crystal; symmetry; case; method; remark; result; expt.
CsRb2MgBr5; Immm; -1.5% biaxial strain in the (100) plane; GGA-PBEsol; without LO-TO splitting; highest optical phonon frequency at Γ 231 cm-1; -
CdP2; Pna21; -; r²SCAN; -; V/N 23.3 Å^3/atom; volume = 23.07 Å³/atom (diffraction)